## orthorhombic antiperovskite Sr3SiO (100)
r2SCAN+rVV10 results
E_vac − E_VBM: 1.92 eV

## SrLa2Ga2O7 (001) (I4/mmm)
r2SCAN results
E_vac − E_VBM: 4.69 eV

## tetragonal TlInSe2 (110) (I4/mcm)
r2SCAN results
E_vac − E_VBM: 4.75 eV

## Sr2Cu2ZnO2Te2 (I4/mmm), (105) surface
r2SCAN results
E_vac − E_VBM: 3.37 eV

## ZnBeTeSe (R3m), (11-20) surface
r2SCAN+rVV10 results
E_vac − E_VBM: 5.73 eV

## BaSiS3 (001) (Pnma)
r2SCAN results
E_vac − E_VBM: 5.37 eV

## GeSbTe2I (R-3m), (0001) surface
r2SCAN+rVV10 results
E_vac − E_VBM: 5.29 eV

## alpha-Fe2O3 (R-3c), (01-12) surface
r2SCAN+U+rVV10 results
E_vac − E_VBM: 6.10 eV
experiment: Fe2O3 (hematite (alpha, corundum type), R-3c): ionisation energy 6.6 eV (film, photoelectron spectroscopy)

## BaSb2Te4 (10-1) (C2/m)
r2SCAN+rVV10 results
E_vac − E_VBM: 5.24 eV

## V2Si2O8(OH)2·H2O (P21212), (001) surface
r2SCAN+U+rVV10 results
E_vac − E_VBM: 7.44 eV

## BaSrTa2O7 (Immm), (001) surface
r2SCAN results
E_vac − E_VBM: 4.48 eV

## Sn7Nb12O44 (010) (P-1)
r2SCAN results
E_vac − E_VBM: 8.12 eV